Simulation summary

Calculations on Sn2Ge2SSe3 (space group R-3m) with SCAN yield a V/N of 23.8 Å³ per atom.

Calculations on ZrSi5N8 (space group Pm) with DFT (LDA) (remark: doubtful) yield an average electron effective mass of 1.18 mₑ.

With DFT-r2SCAN, we obtain for Fe2Ni (space group Cmme) a magnetization M of 2.01 μ_B/atom.

With DFT-PBEsol, we obtain for LuYSi2O7 (space group C2/m) (-1.5% biaxial (100) strain at constant perpendicular cell length) an average electron effective mass of 0.49 mₑ.

Calculations on Zr4HfCN4 (space group R3m) ((0001) plane strained biaxially by +1.5%) with vdW-DF2 yield a D(E) averaged from about 0.2 eV below to about 0.2 eV above EF of 0.318 states/eV per atom.

Calculations on double perovskite cesium sodium scandium chloride (space group Fm-3m) with DFT-HSE06 yield a computed energy band gap of 5.65 eV.

Calculations on nickel monosilicide (NiSi) (space group P6_3/mmc) (starting from the NiAs-type structure) with TPSS (remark: doubtful: it includes the strain energy of another functional's geometry) yield an energy per atom referenced to the P213 structure of 76.24 meV/atom.

Calculations on the W-Ir-Cu compound W2IrCu (space group Pmm2) (fixed W2IrPt cell) with DFT-PBEsol yield a D(E) averaged from about 0.2 eV below to about 0.2 eV above EF of 0.692 states/eV per atom and an average band velocity magnitude at EF of 3.837 10⁵ m/s.

Calculations on cubic SrVO3 (space group Pm-3m) (+1% biaxial strain in the (111) plane) with DFT-PBEsol yield a magnetization M of 0.00 μ_B/atom.

Calculations on Ge3Si3N8 (space group R3) with RPBE yield an average electron effective mass of 0.34 mₑ.

With DFT-PBEsol, we obtain for perovskite-type YRh3B (space group Pm-3m) a D(E) averaged from about 0.2 eV below to about 0.2 eV above EF of 0.683 states/eV per atom, a modulus of rigidity (Hill average) of 97.04 GPa, a Hill-averaged Young's modulus of 251.1 GPa, an elastic stiffness coefficient c11 of 384.3 GPa, an elastic stiffness coefficient c12 of 112.2 GPa and an elastic stiffness coefficient c44 of 77.19 GPa.

With DFT-HSE06, we obtain for SnSi2Ge3 (space group I-4m2) (strained +1.2% in shear between [100] and [001]) a computed energy band gap of 0.73 eV.

With PET-OMAD-S (machine-learned potential), we obtain for NiSi2 (space group Fm-3m) (-1.5% uniaxial strain along [001]) a V/N of 13.0 Å³ per atom. Measurements on unstrained NiSi2 (Fm-3m) find a volume of 13.17 Å³/atom (diffraction).

With DFT-r2SCAN, we obtain for the Re-Ga compound Re3Ga (space group Cmcm) a D(E) averaged from about 0.2 eV below to about 0.2 eV above EF of 0.528 states/eV per atom.

With PBE+D3(BJ), we obtain for 2H-tin disulfide (space group P-3m1) a computed energy band gap of 1.22 eV. Experimentally, it has a band gap of 2.22 eV (single crystal, n-type, grown by chlorine vapor transport).

With DFT-PBEsol, we obtain for Cd3HgS2Se2 (space group P3m1) ((0001) plane strained biaxially by +2%) a lowest Γ-point phonon frequency excluding acoustic modes (imaginary reported as negative) of 22.71 cm^-1.